Sc4ZrNi5 (P4/mmm) / DFT (r2SCAN) / ΔEf -0.46 eV atom⁻¹
Sr2MgBi2 (Cmc21) / DFT (LDA) (remark: doubtful: it includes the strain energy of another functional's geometry) / ΔEf -0.90 eV atom⁻¹
MnOs6Ga (P-6m2) / DFT (r2SCAN) / ΔEf 0.24 eV atom⁻¹
Cr5Hf3 (Cmmm) / DFT-PBEsol (remark: doubtful) / ΔEf 0.24 eV atom⁻¹
Ni2Zr2GeSb (I-42d) / DFT (r2SCAN) / ΔEf -0.78 eV atom⁻¹
HfW2Si2C5 (R3m) / DFT-PBEsol / ΔEf 0.25 eV atom⁻¹
Al2CuPTe2 (I-4m2) / revTPSS (remark: doubtful: it includes the strain energy of another functional's geometry) / ΔEf -0.32 eV atom⁻¹
Mo2W6Cr3 (C2/m) / OFR2 (remark: doubtful: it includes the strain energy of another functional's geometry) / ΔEf 0.11 eV atom⁻¹
C14H10P2 (P2_1/c) / r2SCAN+D3(BJ)-ATM / ΔEf 0.02 eV atom⁻¹
ordered Zr0.75Ti0.25Se2 (Imm2) / N12 (remark: doubtful: it includes the strain energy of another functional's geometry) / ΔEf -1.02 eV atom⁻¹
SrAgAs (P-6m2) / DFT (LDA) / ΔEf -0.79 eV atom⁻¹
PbCs2Cl4 (C2/m) / DFT (LDA) (remark: doubtful: it includes the strain energy of another functional's geometry) / ΔEf -1.82 eV atom⁻¹
SnCu (P6/mmm) / DFT (r2SCAN) / ΔEf 0.12 eV atom⁻¹
SnSe2 (R-3m) / DFT (LDA) / ΔEf -0.32 eV atom⁻¹; vs observed: SnSe2 (P-3m1): formation enthalpy = -120 kJ/mol (298 K, thermochemical tables)
Ag3CuLaSi2 (Amm2) / DFT (r2SCAN) (remark: doubtful: it includes the strain energy of another functional's geometry) / ΔEf -0.30 eV atom⁻¹
Li2SrSnSe4 (I-42m) / rMS-RPBEl / ΔEf -1.15 eV atom⁻¹